Simulation summary

Cs3TlK4S4 (space group Pm) / r²SCAN / V/N 34.1 A^3/atom
Fe3Ni (space group R-3m) / GGA-PBEsol / V/N 11.0 A^3/atom
HfSn3S4Se4 (space group Cm) / MACE-MPA-0+D3(BJ) (machine-learned potential) / V/N 23.5 A^3/atom
Sc5SbSe5 (space group C2/m) / r²SCAN / V/N 23.0 A^3/atom
Ir4MgCd2Si (space group Amm2) / HSE / V/N 15.0 A^3/atom
Cr3Ru (space group P4/mmm) / GGA-PBEsol / V/N 11.8 A^3/atom
Sr8SiGe3O16 (space group P1) / HSE / V/N 14.8 A^3/atom
YbPd2Pt (space group P4/mmm) / PET-OMat-S (machine-learned potential) / V/N 17.0 A^3/atom
Co4IrPtPd2Si4 (space group I-42m) / MACE-MPA-0 (machine-learned potential) / V/N 13.9 A^3/atom
SrMgZnGe2 (space group I-4m2) / GGA-PBEsol / V/N 21.3 A^3/atom
VO (space group R-3m) / r²SCAN / V/N 8.7 A^3/atom; vs lab value: VO (Fm-3m): volume 8.74 Å³/atom (diffraction)
Fe4Co (space group P-3m1) / r²SCAN / V/N 9.9 A^3/atom
YCu2Ga2 (space group P4/nmm) / r²SCAN / V/N 16.8 A^3/atom
AgNCO (space group P2_1/m) / SevenNet-l3i5+D3(BJ) (machine-learned potential) / V/N 14.4 A^3/atom; vs lab value: volume 14.89 Å³/atom (diffraction)
Cs6BiSbTe6 (space group R3m) / MACE-MPA-0+D3(BJ) (machine-learned potential) / V/N 47.1 A^3/atom
Zr5SSe9 (space group Cm) / PET-MAD-S 1.6+D3(BJ) (machine-learned potential) / V/N 25.2 A^3/atom
PdSnF6 (space group R-3m) / HSE / V/N 13.3 A^3/atom
CaCo2N2 (space group I4/mcm) / WC / V/N 13.5 A^3/atom
GaBN2 (space group P-4m2) / MACE-MPA-0+D3(BJ) (machine-learned potential) / V/N 8.3 A^3/atom
Cd2OSe (space group I-42d) / r²SCAN / V/N 21.8 A^3/atom
PtAu3In2 (space group C2/m) / GGA-PBEsol / V/N 18.7 A^3/atom
Cd2SnGeP3As (space group P1) / GGA-PBEsol / V/N 24.3 A^3/atom
PdPbF6 (space group R-3m) / HSE / V/N 13.7 A^3/atom
MgCd2S3 (space group P-3m1) / HSE / V/N 19.4 A^3/atom
PdSbF6 (space group Fm-3m) / r²SCAN / V/N 18.8 A^3/atom
MgPb2S3 (space group P-3m1) / HSE / V/N 23.5 A^3/atom
Zn3Al3As2PS3 (space group Cm) / PET-OMat-S (machine-learned potential) / V/N 21.5 A^3/atom
Ba3Y4O9 (space group R3) / SevenNet-l3i5 (machine-learned potential) / V/N 17.6 A^3/atom
RbKMgSnTe4 (space group I222) / r²SCAN / V/N 36.1 A^3/atom
RhSnPb (space group Ima2) / GGA-PBEsol / V/N 20.5 A^3/atom
ScTiCu4Al2 (space group I4_1/amd) / MACE-MPA-0 (machine-learned potential) / V/N 14.3 A^3/atom
Mo2Co3Si4 (space group Imm2) / SevenNet-0 (machine-learned potential) / V/N 13.7 A^3/atom